First-principles data

We ran hybrid DFT (HSE06) on Sr3La4O9 (R32) and found that its theoretical band gap is 4.59 eV.

When hexagonal RhSb (P63/mmc) is calculated with r2SCAN+SOC, the volume is 19.2 Å³ per atom. As measured, RhSb (Pnma) has a volume of 18.23 Å³/atom (diffraction).

When monoclinic Ba2MgInAu4Zn4 (C2/m) is calculated with r2SCAN+D4, the volume is 22.5 Å³ per atom.

We ran BLYP on monoclinic PtAgCu2 (P2/m) and found that its volume is 15.5 Å³ per atom.

We ran PET-MAD-S 1.6 (machine-learned potential) on Cd5SSe3Te (R3m) and found that its elastic constant C44 is 13.70 GPa, its Poisson's ratio (Hill average) is 0.351, its longitudinal speed of sound in a polycrystal is 3.530 km/s, its transverse speed of sound in a polycrystal is 1.693 km/s and its elastic Debye temperature is 183.8 K.

We ran DFT (r2SCAN) on tetragonal CaGa3Al (I4mm) (at 4 gigapascals) and found that its change in volume is -5.686 %.

We ran vdW-DF-C09 on orthorhombic MgZn4S3Te2 (Imm2) (in the CdZn4S3Te2 lattice) and found that its theoretical smallest direct gap is 1.144 eV.

We ran mBEEF on trigonal Tl2PbCl6 (P-3m1) and found that its volume is 31.4 Å³ per atom.

When orthorhombic BaNiO2 (Cmcm) is calculated with rigid-ion Morse (force field) (remark: doubtful: it relaxed to a cell whose proportions differ from the given one's by over 8%; without LO-TO splitting), the top optical phonon is 620 cm⁻¹.

When NaAlTe2 (P-3m1) is calculated with PET-OMat-S (machine-learned potential), the volume is 27.6 Å³ per atom.

We ran hybrid DFT (HSE06) on tetragonal Mg5ZnO6 (P4/mmm) (at 6 gigapascals) and found that its theoretical smallest direct gap is 5.845 eV.

We ran DFT (r2SCAN) on trigonal MgSb2C2 (P-3m1) and found that its theoretical band gap is 0.31 eV.

When Zr4Sc2C3 (C2/m) is calculated with DFT-PBEsol, the volume is 16.9 Å³ per atom.

We ran hybrid DFT (HSE06) on rhombohedral Be2Hg2Zn3Te7 (R3m) and found that its energy of formation is -0.43 eV per atom.

We ran DFT-PBEsol on monoclinic YScO4 (Cm) ((010)-plane biaxial strain: +2%) and found that its energy relative to the unstrained cell is 6.379 meV/atom and its mean in-plane stress, positive in tension is 4.524 GPa.

When rhombohedral KNS3 (R3m) is calculated with PET-OMat-S (machine-learned potential), the volume is 25.9 Å³ per atom.

We ran hybrid DFT (HSE06) on monoclinic Pb7S2Se2Te3 (C2/m) (remark: doubtful) and found that its mean electron mass is 0.15 electron masses.

When rhombohedral Ga3BP4 (R3m) is calculated with DFT-PBEsol, the lowest optical phonon at the zone centre (negative if imaginary) is 67.98 cm⁻¹.

When monoclinic Co2SbAsS2 (P21) (under uniaxial strain of +3% in the [001] direction) is calculated with PET-OMat-S+D3(BJ) (machine-learned potential), the volume is 15.4 Å³ per atom.

We ran DFT (r2SCAN) on La2FeCoO6 (R-3) and found that its net moment is 0.50 μB per atom.

When monoclinic CuCdGaTe3 (Cm) is calculated with hybrid DFT (HSE06), the theoretical band gap is 0.95 eV.

We ran DFT (r2SCAN) on orthorhombic ZrTi3N2 (Amm2) and found that its volume is 13.2 Å³ per atom.

When tetragonal WPtNi (I4mm) is calculated with PBEsol+DMFT, the largest lasting moment of a d shell in the paramagnet is 0.111 μB, the largest instantaneous moment of a d shell is 1.042 μB and the mass enhancement of the quasiparticles is 1.204.

When tetragonal YPd5Ge (P4/mmm) is calculated with hybrid DFT (HSE06), the energy of formation is -0.95 eV per atom.

We ran LAK on hexagonal ZnTe (zinc telluride) (P6422) (under uniaxial strain of +0.75% in the [0001] direction) and found that its theoretical band gap is 1.00 eV. In the lab, unstrained ZnTe (phase not stated) shows a band gap of 2.26 eV (300 K, direct; zincblende and wurtzite not distinguished).

We ran DFT (LDA) on tetragonal RbPbI3 (rubidium lead triiodide) (I4/mcm) and found that its hole mass (harmonic mean over directions) is 0.226 m_e.

When monoclinic Be2Sn2P3As (C2) ((001)-plane biaxial strain: +2.4%) is calculated with DD-r2SCANH, the theoretical band gap is 1.43 eV.

We ran WC on B20 cobalt monosilicide (under uniaxial strain of -1.5% in the [111] direction) and found that its energy relative to the unstrained cell is 2.593 meV/atom and its uniaxial stress, positive in tension is -5.088 GPa.

When cubic CuNi3In4 (Im-3m) is calculated with HSE12, the theoretical band gap is 0.00 eV.

When yavapaiite-type BaHfP2O8 (under uniaxial strain of +0.75% in the [001] direction) is calculated with DFT-PBEsol (remark: without LO-TO splitting), the top optical phonon is 1171 cm⁻¹.

When Li4NI (R-3m) is calculated with DFT (r2SCAN), the mean electron mass is 0.39 electron masses.

We ran DFT-PBEsol on cubic Pd2NiSn (Fm-3m) (remark: without LO-TO splitting) and found that its top optical phonon is 194 cm⁻¹.